Computed values

Calculations on FeIr3Rh (No. 8) with GGA-PBEsol (remark: not the ground state) yield an energy of mixing from FeIr4 and FeRh4 in the I4/m structure of -11.66 meV/atom, a Poisson's ratio (Hill average) of 0.252, a longitudinal speed of sound in a polycrystal of 5.499 km/s, a transverse speed of sound in a polycrystal of 3.167 km/s and an elastic Debye temperature of 440.7 K.

Calculations on SiGe (No. 186) (biaxially strained by +0.5% in the (10-10) plane) with r²SCAN (remark: without LO-TO splitting) yield a highest zone-center phonon frequency of 412 cm⁻¹. In the lab, Si0.5Ge0.5 (diamond-type random alloy, Fd-3m) shows a highest zone-centre phonon of 490 cm⁻¹ (film, 300 K, Raman scattering).